First-principles data

Q: What does r²SCAN give for LiF·2H2O (Pna2_1, #33)?
A: The net magnetization is 0.00 μ_B/atom.

Q: What does r²SCAN give for CsMg2F5 (I4_1md, #109)?
A: The ρ_calc is 3.39 g cm⁻³ and the atomisation energy per atom is 4.60 eV/atom.

Task: estimate the r2SCAN+rVV10 result for Na2Fe2Cl9 (P-1, #2).
Answer: calculated electronic band gap 1.62 eV

Q: What does r²SCAN give for BaH(NH2) (P2_1/m, #11)?
A: The calculated smallest valence-to-conduction band separation at the same k-point is 3.19 eV.

Q: What does r2SCAN+U+rVV10 give for Mn2FeCl6 (Pnnm, #58)?
A: The max. AM spin splitting is 0.44 eV, the average altermagnetic spin splitting is 0.094 eV and the energy by which the lowest altermagnetic ordering is favored over its best non-AM competitor is 10.7 meV per magnetic atom.

Q: What does r²SCAN give for Co3InSnS2 (R-3m)?
A: The calculated electronic band gap is 0.25 eV.

Q: What does r²SCAN give for Cs3I2Cl3 (P4/mmm, #123)?
A: The ρ_calc is 3.36 g cm⁻³, the E_hull (compound itself excluded from the hull) is 13 meV atom⁻¹ and the atomisation energy per atom is 2.75 eV/atom.

Task: estimate the GGA-PBE result for TmFeNi3B4 (Pmm2, #25).
Answer: shear modulus G 96 GPa and Young's modulus E 251 GPa

Q: What does r2SCAN+rVV10 give for Cs2HgSnPo4 (I-42m, #121)?
A: The ρ_calc is 7.20 g cm⁻³, the E_hull (compound itself excluded from the hull) is -6 meV atom⁻¹ and the atomisation energy per atom is 2.52 eV/atom.

As measured, Tl3TaS4 (I-43m) has a volume of 28.20 Å³/atom (diffraction).
Task: estimate the r²SCAN result for Tl3TaS4 (P6_3, #173).
Answer: volume 34.5 Å³ per atom

Task: estimate the GGA-PBE result for LaTiO2N (Pnma, #62).
Answer: formation energy -2.65 eV/atom

Task: estimate the r2SCAN+rVV10 result for Pm3Y2S4 (P-3m1, #164) (remark: 4f moments left out).
Answer: site magnetic moment (max.) 0.16 Bohr magnetons, spontaneous magnetization 0.06 T, abs((N_↑ − N_↓)/(N_↑ + N_↓)) at E_F 7 % and energy of the lowest non-ferromagnetic order relative to the ferromagnetic state 25 meV per magnetic atom

Q: What does r²SCAN give for LaMnGa3 (I4mm)?
A: The site magnetic moment (max.) is 3.71 Bohr magnetons, the spontaneous magnetization is 0.45 T, the abs((N_↑ − N_↓)/(N_↑ + N_↓)) at E_F is 35 % and the energy of the lowest non-ferromagnetic order relative to the ferromagnetic state is 15 meV per magnetic atom.

Task: estimate the r2SCAN+rVV10 result for CsRa2Br5 (I4/mcm, #140).
Answer: ρ_calc 5.34 g cm⁻³, E_hull (compound itself excluded from the hull) 33 meV atom⁻¹ and atomisation energy per atom 3.81 eV/atom

Q: What does r2SCAN+U give for CoOF (Pmn2_1, #31)?
A: The net magnetization is 0.00 μ_B/atom.

Task: estimate the GGA-PBE result for Cs3AcCl6 (P2_1/c, #14).
Answer: volume 43.4 Å³ per atom